DFT results

tetragonal ordered Cd0.5Zn0.5S (P-4m2, tetragonal), +2.4% biaxial strain parallel to (001) by PBE+D3(BJ) → volume 22.8 Å³ per atom
cooperite (platinum(II) sulfide), -4.5% biaxial strain parallel to (001) by GGA-PBEsol → volume 17.4 Å³ per atom; vs measured: unstrained PtS (P42/mmc): volume 18.36 Å³/atom (diffraction)
NbMo (Pm-3m) by SevenNet-l3i5 (machine-learned potential) → volume 17.1 Å³ per atom
SrAl2Si2 (P-3m1) by GGA-PBE → volume 22.7 Å³ per atom
tetragonal NbMo2Al (P4/mmm, tetragonal) by SevenNet-0 (machine-learned potential) (remark: doubtful: it relaxed to a cell whose proportions differ from the given one's by over 8%) → volume 16.4 Å³ per atom
trigonal BAl2PAs2 (P3m1, trigonal) by GGA-PBEsol → volume 19.0 Å³ per atom
GaBAs2 (R3m), +2.4% biaxial strain in the (0001) plane by r²SCAN → volume 18.9 Å³ per atom
α-tantalum, -1.5% biaxial strain parallel to (001) by r²SCAN → volume 17.8 Å³ per atom; vs measured: unstrained Ta (Im-3m): volume 18.06 Å³/atom (diffraction)
cubic LuTl3 (Pm-3m, cubic) by DFT-LDA → volume 23.8 Å³ per atom; vs measured: volume 25.18 Å³/atom (diffraction)
Nowotny–Juza lithium zinc nitride by PET-OMAD-S (machine-learned potential) → volume 9.5 Å³ per atom; vs measured: volume 9.67 Å³/atom (diffraction)
NbTiMo2 (Cmmm) by AM05 → volume 15.9 Å³ per atom
hexagonal rhenium diboride, at a pressure of 16 GPa by PET-MAD-S 1.6 (machine-learned potential) → volume 8.6 Å³ per atom; vs measured: ReB2 (P63/mmc) at ambient pressure: volume 9.08 Å³/atom (diffraction)
Ga (Cmce), -1% uniaxial strain along [100] by PET-OMAD-S (machine-learned potential) → volume 19.0 Å³ per atom; vs measured: unstrained Ga (Cmce): volume 19.59 Å³/atom (diffraction)
hexagonal Nb2CN (P-6m2, hexagonal) by r²SCAN → volume 10.9 Å³ per atom
CsRb3H4 (Pm-3m) by GGA-PBEsol → volume 27.4 Å³ per atom
SrCu2Sb2 (P-3m1) by r²SCAN → volume 24.7 Å³ per atom